DFT results

We ran DFT (LDA) on the Ni-Cu-Al compound NiCuAl (space group Cmcm) (biaxially strained by +2.4% in the (010) plane) (remark: without LO-TO splitting) and found that its top zone-centre optical mode is 359 1/cm.

When BaCuAs (space group P-6m2) is calculated with DFT-PBEsol (remark: without LO-TO splitting), the top zone-centre optical mode is 191 1/cm.

We ran DFT-HSE06 on rubidium zinc scandium bromide (RbZnScBr$_{6}$) (space group P312) (remark: without LO-TO splitting) and found that its top zone-centre optical mode is 264 1/cm.

When the La-Y-Ga-In compound LaYGa$_{2}$In$_{2}$ (space group P$\bar{3}$m1) is calculated with DFT-PBEsol (remark: without LO-TO splitting), the top zone-centre optical mode is 199 1/cm.

We ran PET-OMat-S+D3(BJ) (machine-learned potential) on beta-gallium(II) selenide (remark: without LO-TO splitting) and found that its top zone-centre optical mode is 299 1/cm. Experimentally, it has a highest zone-centre phonon of 306.4 cm⁻¹ (hexagonal layered (beta), single crystal, Raman scattering).

When Ga3Al2N4P (space group Cm) (-2% biaxial strain in the (010) plane) is calculated with PET-OMat-S (machine-learned potential) (remark: without LO-TO splitting), the top zone-centre optical mode is 696 1/cm.

When Y$_{4}$C$_{2}$SSe (space group P$\bar{6}$m2) is calculated with DFT-PBEsol (remark: without LO-TO splitting), the top zone-centre optical mode is 527 1/cm.

We ran DFT-r2SCAN on the Ta-Ni-Ir compound Ta$_{4}$NiIr$_{7}$ (space group C2/m) (biaxially strained by -1% in the (001) plane) (remark: without LO-TO splitting) and found that its top zone-centre optical mode is 215 1/cm.

When ε-iron monosilicide is calculated with DFT-PBEsol (remark: without LO-TO splitting), the top zone-centre optical mode is 477 1/cm. Measurements on it find a highest zone-centre phonon of 466 cm⁻¹ (cubic, single crystal, 20 K, infrared reflectivity with Kramers-Kronig analysis).

We ran PET-OMAD-S (machine-learned potential) on TaMoRu3Pt3 (space group P-6m2, hexagonal) (remark: without LO-TO splitting) and found that its top zone-centre optical mode is 237 1/cm.

When Mn$_{3}$Hg$_{3}$Se$_{4}$Te$_{2}$ (space group P3m1) is calculated with MACE-MPA-0 (machine-learned potential) (remark: not the ground state; without LO-TO splitting), the top zone-centre optical mode is 211 1/cm.

When the Co-Ni-Pd compound CoNi$_{3}$Pd$_{2}$ (space group P3m1) (keeping the CoNi$_{3}$Cu$_{2}$ lattice) is calculated with DFT-r2SCAN (remark: without LO-TO splitting), the top zone-centre optical mode is 357 1/cm.

When NaKAsH (space group P3m1) (keeping the KNaPH lattice) is calculated with HISS (remark: without LO-TO splitting), the top zone-centre optical mode is 2038 1/cm.

We ran DFT-r2SCAN on GaGeO$_{3}$ (space group P$\bar{3}$1m) (under uniaxial strain of -3.6% in the [11$\bar{2}$0] direction, other dimensions fixed) (remark: without LO-TO splitting) and found that its top zone-centre optical mode is 834 1/cm.

We ran PET-OMat-S+D3(BJ) (machine-learned potential) on Sn$_{3}$Si$_{2}$Ge (space group Imm2) ((001) plane strained biaxially by -1.5%, remaining dimensions unchanged) (remark: without LO-TO splitting) and found that its top zone-centre optical mode is 396 1/cm.

We ran DFT-PBEsol on strontium calcium cadmium sulfide (SrCaCdS$_{3}$) (space group C2/c) (keeping the SrCaMgS$_{3}$ lattice) (remark: without LO-TO splitting) and found that its top zone-centre optical mode is 295 1/cm.

When SrBa$_{2}$SO$_{6}$ (space group Fm$\bar{3}$m) is calculated with PET-OMAD-S (machine-learned potential) (remark: without LO-TO splitting), the top zone-centre optical mode is 733 1/cm.

When Zn$_{3}$Mg$_{2}$S$_{4}$Se (space group I$\bar{4}$m2) is calculated with PET-MAD-S 1.6 (machine-learned potential) (remark: without LO-TO splitting), the top zone-centre optical mode is 396 1/cm.

When molybdic oxide-II (space group P2$_{1}$/m) (biaxially strained by +1.5% in the (001) plane) is calculated with rVV10 (remark: without LO-TO splitting), the top zone-centre optical mode is 990 1/cm. Experiment gives unstrained MoO3 (Pnma) a highest zone-centre phonon of 1004 cm⁻¹ (298 K, b_u Mo-O stretch, infrared).

We ran DFT-r2SCAN on magnesium lanthanum copper phosphide (MgLaCuP$_{2}$) (space group P3m1) (biaxially strained by -0.8% in the (11$\bar{2}$0) plane) (remark: without LO-TO splitting) and found that its top zone-centre optical mode is 383 1/cm.

When the Ag-Al compound Ag$_{4}$Al (space group Immm) (under an applied pressure of 15 GPa) is calculated with GAM (remark: without LO-TO splitting), the top zone-centre optical mode is 290 1/cm.

We ran PET-OMat-S+D3(BJ) (machine-learned potential) on VAsO$_{5}$ (vanadyl arsenate) (space group P4/nmm) (keeping the VPO$_{5}$ lattice) (remark: without LO-TO splitting) and found that its top zone-centre optical mode is 990 1/cm.

When Cu2HfAs2 (space group P-3m1) is calculated with DFT-PBEsol (remark: without LO-TO splitting), the top zone-centre optical mode is 240 1/cm.

We ran DFT-PBEsol on lead magnesium sulfide (Pb$_{4}$MgS$_{5}$) (space group R$\bar{3}$m) (remark: without LO-TO splitting) and found that its top zone-centre optical mode is 276 1/cm.